First-principles data

- AlB2-type NbB2 [P6/mmm]: r2SCAN cell volume per atom 9 Å³ per atom
- B2NP [No. 38]: PBE+D3 cell volume per atom 11 Å³ per atom
- LiI [Fm-3m]: PBE+D3(BJ) cell volume per atom 26 Å³ per atom; vs experimental value: volume 27.00 Å³/atom (diffraction)
- D022 vanadium trialuminide, biaxial ε∥ = +2%, (001) plane: MACE-MPA-0 (machine-learned potential) cell volume per atom 15 Å³ per atom
- Ti2RuAl [No. 123]: PBE cell volume per atom 15 Å³ per atom
- cadmium telluride (CdTe), biaxial ε∥ = -1%, (110) plane: AM05+SOC cell volume per atom 34 Å³ per atom; vs experimental value: unstrained CdTe (F-43m): volume 34.01 Å³/atom (diffraction)
- RuCuAl [No. 107]: PBE cell volume per atom 13 Å³ per atom
- CsCl-type CsI [Pm-3m]: PET-OMAD-S (machine-learned potential) cell volume per atom 46 Å³ per atom; vs experimental value: volume 47.62 Å³/atom (diffraction)
- molybdenum (Mo): AM05 cell volume per atom 15 Å³ per atom; vs experimental value: volume 15.58 Å³/atom (diffraction)
- rutile ruthenium dioxide, uniaxially strained by -1% along [001]: SevenNet-l3i5 (machine-learned potential) cell volume per atom 11 Å³ per atom; vs experimental value: unstrained RuO2 (P42/mnm): volume 10.45 Å³/atom (diffraction)
- gallium arsenide (GaAs), biaxial ε∥ = -1%, (001) plane: PET-MAD-S 1.6 (machine-learned potential) cell volume per atom 23 Å³ per atom; vs experimental value: unstrained GaAs (F-43m): volume 22.59 Å³/atom (diffraction)
- alpha-lanthanum dicarbide, biaxial ε∥ = +2.4%, (001) plane: LDA cell volume per atom 17 Å³ per atom; vs experimental value: unstrained LaC2 (I4/mmm): volume 16.95 Å³/atom (diffraction)